First-principles data

Calculations on the Zn5AuCa6 (010) surface (Cmmm) (t_film = 15.3 Å) with BEEF-vdW yield a theoretical E_g of 0.00 eV.
With r2SCAN meta-GGA, we obtain for the AlGa8Ni6 (0001) surface (R-3) (t_film = 9.7 Å) a theoretical E_g of 0.00 eV.
Calculations on the Mo6W5V (001) surface (Immm) (t_film = 13.3 Å) with HSE06 hybrid DFT yield a theoretical E_g of 0.00 eV.
Calculations on Al2GaIn2BAs6 (Cm) with DFT (PBEsol) (remark: doubtful: the gap is so narrow that the bands may be crossed or inverted) yield a theoretical E_g of 0.10 eV.
Calculations on the ZnAg4Mg5 (101) surface (P4/mmm) (t_film = 9.8 Å) with MGGAC yield a theoretical E_g of 0.00 eV.
Calculations on the Al2Rh2Sr (100) surface (P4/nmm) (t_film = 8.6 Å) with DFT (PBEsol) yield a theoretical E_g of 0.00 eV.
With HSE06 hybrid DFT, we obtain for YAsO (Imm2) a theoretical E_g of 0.00 eV.
With r2SCAN meta-GGA, we obtain for SnCaBaSb2 (C2) a theoretical E_g of 0.00 eV.
With HSE06 hybrid DFT, we obtain for the AgPdSc (100) surface (I4mm) (t_film = 8.5 Å) a theoretical E_g of 0.00 eV.
With SG4, we obtain for a 2D sheet of BiSbSe3 (Pmn21) (1L) a theoretical E_g of 0.80 eV.
With optB86b-vdW, we obtain for LiCdInTe2Se (P1) a theoretical E_g of 1.11 eV.
Calculations on the GaZn2AgO4 (100) surface (I-42m) (t_film = 9.6 Å) with HISS yield a theoretical E_g of 2.70 eV.
Calculations on the NiMgO3 (0001) surface (R-3) (t_film = 4.5 Å) with HISS yield a theoretical E_g of 4.03 eV.
With DFT (PBEsol), we obtain for the (010) surface of TaNbAu2 (Cmm2) (4.2 Å film) a theoretical E_g of 0.00 eV.
Calculations on Ru3Mo3Ni2 (P4mm) with HSE06 hybrid DFT yield a theoretical E_g of 0.00 eV.
With r2SCAN meta-GGA, we obtain for Au18Mn2TaHf3 (I4mm) a theoretical E_g of 0.00 eV.
With HSE12s, we obtain for CuNi3Hf4 (Pm) a theoretical E_g of 0.00 eV.
With vdW-DF-C09, we obtain for ZnZrSc4 (P4/mmm) a theoretical E_g of 0.00 eV.
With r2SCAN meta-GGA, we obtain for the Sn5Pt2 (10-11) surface (R-3m) (t_film = 3.9 Å) a theoretical E_g of 0.00 eV.
Calculations on the CuScGe (10-10) surface (P-62m) (t_film = 16.7 Å) with HSE06 hybrid DFT yield a theoretical E_g of 0.00 eV.
With HSE06 hybrid DFT, we obtain for TaNb2Mo3 (Amm2) a theoretical E_g of 0.00 eV.
With HSE06 hybrid DFT, we obtain for Al3Pt2 (P-3m1) a theoretical E_g of 0.00 eV.
Experiment gives bulk Ba2ThS6 (P42/nmc) a band gap of 2.46 eV (optical measurement). Calculations on the (100) surface of Ba2ThS6 (P42/nmc) (5.5 Å film) with DFT (PBEsol) yield a theoretical E_g of 1.69 eV.
When Nb3Sn (Pm-3n) is measured, the band gap is 0 eV (A15, a metal, no gap). With PBEsol+DMFT, we obtain for A15 niobium-three-tin (Pm-3n) a theoretical E_g of 0.00 eV.